First-principles data

Compound & Space group & lab value & Functional & Result \\
\hline
BaCu2GeS4 & I-42m & - & r2SCAN meta-GGA & Vzz at the S nucleus 12.6 ×10²¹ V/m²; (Vxx − Vyy)/Vzz at the S site 0.90; S NQCC (absolute value) 21.2 MHz; highest-frequency S NQR line 11.9 MHz \\
RbLaPuCl6 & P-31c & - & r2SCAN+rVV10 & distance between the nearest lanthanum and chlorine atoms 2.81 Å; distance between the nearest plutonium and chlorine atoms 2.83 Å; distance between the nearest rubidium and chlorine atoms 3.24 Å \\
TlSO3F & Pnma & - & HSE06 hybrid DFT & calculated band gap 6.14 eV \\
C13H13F3O2 & P-1 & - & r2SCAN+rVV10 & mean Bader effective charge QB of C 0.25 e; mean Bader effective charge QB of H 0.09 e; mean Bader effective charge QB of O -1.20 e; mean Bader effective charge QB of F -0.68 e \\
Ba2Ca4N & I4/mmm & - & r2SCAN meta-GGA & volume per atom 41.8 Å³ per atom \\
C8H8Cl2O6 & P21/c & - & r2SCAN+rVV10 & G 10.7 GPa; Young modulus 26.8 GPa; ν 0.26; D_calc 1.83 g/cm^3; bulk modulus B 15.6 GPa; elastic anisotropy index Aᵁ 3.4 \\
C16H10Br2F4N6O2 & P-1 & volume 11.88 Å³/atom (293 K, diffraction) & r2SCAN+rVV10 & volume per atom 10.9 Å³ per atom \\
Ca2NiRhSb2 & Ibam & - & r2SCAN meta-GGA & density of states at the Fermi level with spin-orbit coupling 0.57 per eV per atom \\